DFT results

1. Mg9(CN2)7(OH)2F2 (P-3m1), start: r²SCAN: G0W0@r2SCAN minimum direct G0W0 band gap (r2SCAN starting point) 3.21 eV, ΔEg (direct minus fundamental, G0W0 from r²SCAN) 0.00 eV
2. NaCaHO (Pm), start: r²SCAN: G0W0@r2SCAN minimum direct G0W0 band gap (r2SCAN starting point) 6.45 eV, ΔEg (direct minus fundamental, G0W0 from r²SCAN) 0.07 eV
3. Li2WO4 (Fd-3m): G0W0@r2SCAN minimum direct G0W0 band gap (r2SCAN starting point) 7.62 eV, ΔEg (direct minus fundamental, G0W0 from r²SCAN) 0.00 eV
4. TaVO5 (Pnma), start: r²SCAN: G0W0@r2SCAN minimum direct G0W0 band gap (r2SCAN starting point) 4.36 eV, ΔEg (direct minus fundamental, G0W0 from r²SCAN) 0.09 eV
5. CdAlBS4 (I-4): G0W0@r2SCAN minimum direct G0W0 band gap (r2SCAN starting point) 4.31 eV, ΔEg (direct minus fundamental, G0W0 from r²SCAN) 0.19 eV
6. Ac2TeS2 (P-3m1), start: r²SCAN: G0W0@r2SCAN minimum direct G0W0 band gap (r2SCAN starting point) 3.86 eV, ΔEg (direct minus fundamental, G0W0 from r²SCAN) 0.28 eV
7. Cd6Te5S (P3m1), start: r²SCAN: G0W0@r2SCAN minimum direct G0W0 band gap (r2SCAN starting point) 1.40 eV, ΔEg (direct minus fundamental, G0W0 from r²SCAN) 0.00 eV
8. ZnAl2SiN4 (Pmc21), start: r²SCAN: G0W0@r2SCAN minimum direct G0W0 band gap (r2SCAN starting point) 5.82 eV, ΔEg (direct minus fundamental, G0W0 from r²SCAN) 0.24 eV
9. GeSi7 (P63mc), start: r²SCAN: G0W0@r2SCAN minimum direct G0W0 band gap (r2SCAN starting point) 0.95 eV, ΔEg (direct minus fundamental, G0W0 from r²SCAN) 0.00 eV
10. Ac3Sb2N (Pnma), start: r²SCAN: G0W0@r2SCAN minimum direct G0W0 band gap (r2SCAN starting point) 0.67 eV, ΔEg (direct minus fundamental, G0W0 from r²SCAN) 0.00 eV
11. Be4TeSe3 (Pmn21), start: r²SCAN: G0W0@r2SCAN minimum direct G0W0 band gap (r2SCAN starting point) 4.38 eV, ΔEg (direct minus fundamental, G0W0 from r²SCAN) 0.00 eV
12. Na10TaGaP6 (Pc), start: r²SCAN: G0W0@r2SCAN minimum direct G0W0 band gap (r2SCAN starting point) 2.50 eV, ΔEg (direct minus fundamental, G0W0 from r²SCAN) 0.00 eV
13. KSr4P2I3 (R-3m), start: r²SCAN: G0W0@r2SCAN minimum direct G0W0 band gap (r2SCAN starting point) 3.12 eV, ΔEg (direct minus fundamental, G0W0 from r²SCAN) 0.07 eV
14. Cd5SeS4 (I4/m), start: r²SCAN: G0W0@r2SCAN minimum direct G0W0 band gap (r2SCAN starting point) 1.34 eV, ΔEg (direct minus fundamental, G0W0 from r²SCAN) 0.30 eV
15. B3S4Br (P3121), start: r²SCAN: G0W0@r2SCAN minimum direct G0W0 band gap (r2SCAN starting point) 5.14 eV, ΔEg (direct minus fundamental, G0W0 from r²SCAN) 0.00 eV
16. TiTa(PO4)3 (R3c), start: r²SCAN: G0W0@r2SCAN minimum direct G0W0 band gap (r2SCAN starting point) 5.78 eV, ΔEg (direct minus fundamental, G0W0 from r²SCAN) 0.00 eV
17. Zn2As2O7 (zinc pyroarsenate) (C2/c): G0W0@r2SCAN minimum direct G0W0 band gap (r2SCAN starting point) 5.09 eV, ΔEg (direct minus fundamental, G0W0 from r²SCAN) 0.00 eV
18. RuC2O2Cl2 (C2/c): G0W0@r2SCAN minimum direct G0W0 band gap (r2SCAN starting point) 5.04 eV, ΔEg (direct minus fundamental, G0W0 from r²SCAN) 0.00 eV
19. RbMgAs (P4/nmm), start: r²SCAN: G0W0@r2SCAN minimum direct G0W0 band gap (r2SCAN starting point) 2.30 eV, ΔEg (direct minus fundamental, G0W0 from r²SCAN) 0.06 eV
20. NH4IO4 (I41/a), start: r²SCAN: G0W0@r2SCAN minimum direct G0W0 band gap (r2SCAN starting point) 6.12 eV, ΔEg (direct minus fundamental, G0W0 from r²SCAN) 0.00 eV
21. Sc2Te3 (scandium(III) telluride) (C2/m): G0W0@r2SCAN minimum direct G0W0 band gap (r2SCAN starting point) 1.85 eV, ΔEg (direct minus fundamental, G0W0 from r²SCAN) 0.78 eV
22. LiSi6N4 (Cc), start: r²SCAN: G0W0@r2SCAN minimum direct G0W0 band gap (r2SCAN starting point) 2.66 eV, ΔEg (direct minus fundamental, G0W0 from r²SCAN) 1.03 eV
23. Ga3AlAs4 (I-42m), start: r²SCAN: G0W0@r2SCAN minimum direct G0W0 band gap (r2SCAN starting point) 1.84 eV, ΔEg (direct minus fundamental, G0W0 from r²SCAN) 0.00 eV [measured: Ga0.75Al0.25As (alloy, F-43m): band gap = 1.81 eV (film, 300 K, direct, reflectivity)]
24. BP (boron phosphide) (P63mc), start: r²SCAN: G0W0@r2SCAN minimum direct G0W0 band gap (r2SCAN starting point) 4.14 eV, ΔEg (direct minus fundamental, G0W0 from r²SCAN) 1.90 eV [measured: BP (F-43m): smallest direct gap = 4.25 eV (film, photo- and electroreflectance)]
25. OsC3O3Cl2 (P31), start: r²SCAN: G0W0@r2SCAN minimum direct G0W0 band gap (r2SCAN starting point) 6.35 eV, ΔEg (direct minus fundamental, G0W0 from r²SCAN) 0.05 eV
26. 9R-SiC (R3m), start: r²SCAN: G0W0@r2SCAN minimum direct G0W0 band gap (r2SCAN starting point) 4.83 eV, ΔEg (direct minus fundamental, G0W0 from r²SCAN) 1.27 eV [measured: SiC (cubic, F-43m): smallest direct gap = 6.0 eV (300 K)]
27. CdIr2Se4 (Fd-3m), start: r²SCAN: G0W0@r2SCAN minimum direct G0W0 band gap (r2SCAN starting point) 1.53 eV, ΔEg (direct minus fundamental, G0W0 from r²SCAN) 0.08 eV
28. La2WO6 (I41/acd), start: r²SCAN: G0W0@r2SCAN minimum direct G0W0 band gap (r2SCAN starting point) 5.71 eV, ΔEg (direct minus fundamental, G0W0 from r²SCAN) 0.13 eV
29. Mg3SiTe (R-3m), start: r²SCAN: G0W0@r2SCAN minimum direct G0W0 band gap (r2SCAN starting point) 2.25 eV, ΔEg (direct minus fundamental, G0W0 from r²SCAN) 0.84 eV
30. Si4O8Se (P1), start: r²SCAN: G0W0@r2SCAN minimum direct G0W0 band gap (r2SCAN starting point) 3.96 eV, ΔEg (direct minus fundamental, G0W0 from r²SCAN) 0.11 eV
31. chalcopyrite MgSiP2 (I-42d), start: r²SCAN: G0W0@r2SCAN minimum direct G0W0 band gap (r2SCAN starting point) 2.28 eV, ΔEg (direct minus fundamental, G0W0 from r²SCAN) 0.00 eV [measured: band gap = 2.34 eV (chalcopyrite, UV-vis-NIR transmittance)]
32. BaH2S4 (P21), start: r²SCAN: G0W0@r2SCAN minimum direct G0W0 band gap (r2SCAN starting point) 3.28 eV, ΔEg (direct minus fundamental, G0W0 from r²SCAN) 0.00 eV